Computed values

crystal & symmetry & system & method & remark & result & observed \\
\hline
CdI2-type HfSe$_2$ & - & - & rev-vdW-DF2 & without LO-TO splitting & maximum zone-center phonon frequency (no LO-TO splitting) 216 1/cm & - \\
TaSTe & - & sheet, +2% biaxial strain in its plane & GGA-PBE & - & mean distance to the closest neighbouring atom 2.603 Å; out-of-plane distance between the outermost atoms 3.272 Å; shortest Ta nearest-neighbour distance 2.491 Å; longest Ta bond length in the first coordination shell 2.491 Å & - \\
ZnSiN$_2$ & R3m, rhombohedral & +1% biaxial strain in the (0001) plane & GGA-PBE & without LO-TO splitting & maximum zone-center phonon frequency (no LO-TO splitting) 974 1/cm & - \\
TiMoMn$_2$ & Fm$\bar{3}$m, cubic & - & PET-OMat-S (machine-learned potential) & - & ΔE$_f$ -0.23 eV atom⁻¹ & - \\
PtWSe$_4$ & P2/m, monoclinic & at 2 GPa & rev-vdW-DF2 & - & a 5.383 Å; lattice parameter b 3.519 Å; unit-cell edge length c 6.555 Å; density ρ 9.295 g/cm3; mean distance to the closest neighbouring atom 2.532 Å; shortest Se nearest-neighbour distance 2.521 Å & - \\
TiZr2O6 & Immm & at 4 GPa & GGA-PBEsol & - & computed minimum direct band gap 1.855 eV & - \\
AlBNP & P$\bar{6}$m2, hexagonal & on the lattice of AlBNAs & PET-OMAD-S+D3(BJ) (machine-learned potential) & - & lowest optical phonon frequency at Γ (imaginary shown as negative) 70.53 1/cm & - \\
SnSi3C2Ge2 & Cm & -1% uniaxial strain along [100] & GGA-PBE & - & a 11.89 Å; lattice parameter b 3.627 Å; unit-cell edge length c 6.376 Å; density ρ 4.548 g/cm3; mean distance to the closest neighbouring atom 2.082 Å; shortest Si nearest-neighbour distance 1.880 Å & - \\
wurtzite ZnO & P63mc & - & DFT-LDA & - & a 3.198 Å; unit-cell edge length c 5.167 Å; density ρ 5.907 g/cm3; mean distance to the closest neighbouring atom 1.950 Å & a = 3.249, c = 5.207 Å (wurtzite, 298 K, natural zincite), density 5.7 g/cm³ (hexagonal, 293 K) \\
CoPd3AgCd3 & P4mm & - & PET-OMat-S (machine-learned potential) & - & volume 17.1 Å3/atom & - \\
ordered Ta$_{0.5}$Nb$_{0.5}$C & P$\bar{6}$, hexagonal & on the lattice of TaNbN2 & GGA-PBEsol & - & mean distance to the closest neighbouring atom 2.116 Å; average C-site bond length (5 nearest neighbors) 2.133 Å & - \\
D03 Fe$_3$Si & - & - & GGA-PBE & - & magnetic moment 1.26 μB per atom & saturation moment per atom 1.2 μB (saturation magnetization) \\
MnCoPt$_3$Ni$_3$ & P$\bar{4}$m2, tetragonal & - & GGA-PBEsol & - & volume 12.6 Å3/atom & - \\
Cs$_4$PbSnSe$_6$ & Cm, monoclinic & +1% biaxial strain in the (001) plane & HSE06@PBE & - & computed VBM–CBM gap 1.91 eV & - \\
Sr$_2$TiZrO$_6$ & P4/mmm, tetragonal & - & rigid-ion Morse (force field) & - & volume 13.3 Å3/atom & - \\
ScGe$_2$SbSe$_5$ & P3m1, trigonal & - & r²SCAN0 & - & computed VBM–CBM gap 1.64 eV & - \\
CuI$_2$ & - & two-dimensional structure & DFT-LDA & - & work function φ 5.69 eV & - \\
LiIn$_3$ & Pm$\bar{3}$m, cubic & - & r²SCAN+D3(BJ) & - & D(E) averaged from about 0.2 eV below to about 0.2 eV above E$_F$ 0.387 states/eV per atom & - \\
zinc-blende ZnS & F$\bar{4}$3m, cubic & - & PBE+D3(BJ) & - & mean electronic dielectric constant ε$_∞$ 5.914; isotropically averaged refractive index n(λ → ∞) 2.432; signed birefringence (n$_ε$ − n$_ω$) 0.000 & electronic permittivity 5.14 (zincblende), refractive index 2.26 (infrared ATR crystal); ZnS (wurtzite, P63mc): size of the birefringence 0.004 (single crystal, at 1400 nm) \\
Zr$_2$SiN$_4$ & Pm, monoclinic & - & PET-OMAD-S (machine-learned potential) & - & volume 14.5 Å3/atom & - \\
3C-SiC & F$\bar{4}$3m, cubic & +3% uniaxial strain along [110] & GGA-PBE & - & total (electronic + ionic) dielectric constant 10.5 & unstrained SiC (3C, F-43m): static permittivity 9.7 (300 K) \\
PtSe2 & Pa-3 & - & GGA-PBE & - & D(E) averaged from about 0.4 eV below to about 0.4 eV above E$_F$ 0.600 states/eV per atom & - \\
Pt2InBi & Pmn21 & - & PET-OMAD-S (machine-learned potential) & doubtful: it relaxed to a cell whose proportions differ from the given one's by over 8% & volume 20.1 Å3/atom & - \\
ordered RuGe$_{0.75}$Si$_{0.25}$ & R3, rhombohedral & -0.5% biaxial strain in the (0001) plane & GGA-PBE & - & a 6.864 Å; unit-cell edge length c 8.355 Å; density ρ 9.502 g/cm3; mean distance to the closest neighbouring atom 2.443 Å; shortest Si nearest-neighbour distance 2.425 Å; longest Si bond length in the first coordination shell 2.443 Å & - \\